Simulation summary

formula & space group & system & method & remark & electron affinity [eV] & experimental value \\
\hline
(111)-oriented germanium surface & - & H-terminated 19.7 Å slab & r2SCAN meta-GGA & - & 3.95 & - \\
(11-20)-oriented ordered TiPtGe0.5Si0.5 surface & R3m, no. 160 & 10.4 Å thick film & AM05 & - & 3.73 & - \\
SnSiO4 & C2221 & (110) surface, 10.2 Å film & DFT (PBEsol) & - & 5.83 & - \\
(100)-oriented monoclinic gallia surface & - & 6.0 Å thick film & vdW-DF2 & - & 5.28 & electron affinity 4 eV (single crystal, (100) face, photoemission spectroscopy) \\
Mg2PBr & R3m & (11-20) surface, 8.5 Å film & PBE0@PBE & - & 3.48 & - \\
(11-20)-oriented ordered Mg0.25Zn0.75O surface & R3m, no. 160 & 8.1 Å thick film & DFT (PBEsol) & - & 4.20 & - \\
Hf3Se5S & - & 2D form & HSE06@PBE & - & 5.17 & - \\
CdHgZnTe3 & - & film with its surfaces parallel to the (010) planes, film thickness ca. 9 Å, Miller indices {100} referred to the underlying tetragonal lattice & DFT (PBEsol) & - & 4.04 & - \\
Pb5S4Se & R-3m & (11-20) surface, 4.2 Å film & DFT (PBE) & - & 2.93 & - \\
(10-10)-oriented wurtzite boron phosphide surface & - & 16.5 Å thick film & PBE+D3(BJ) & - & 4.46 & - \\
Al4N3P & P3m1 & (11-20) surface, 8.2 Å film & DFT (PBEsol) & - & 3.55 & - \\
(10-10)-oriented InScO3 surface & P63/mmc, no. 194 & 6.0 Å thick film & DFT (PBE) & - & 4.56 & - \\
(10-10)-oriented aluminum nitride surface & - & 16.2 Å thick film & DFT-LDA & - & 3.18 & AlN (P63mc): electron affinity 1.9 eV \\
(100)-oriented YSc2InN4 surface & I4/mmm, no. 139 & 11.6 Å thick film & HSEsol & - & 2.40 & - \\
alpha-PbO2-type SnO2 & Pbcn & (001) surface, 10.5 Å film & DFT (PBE) & - & 6.61 & SnO2 (P42/mnm): electron affinity 4.8 eV \\
BiSb5Se2Te7 & Cm, no. 8 & 2D form, thickness of 2 layers & DFT-LDA & doubtful & 4.69 & - \\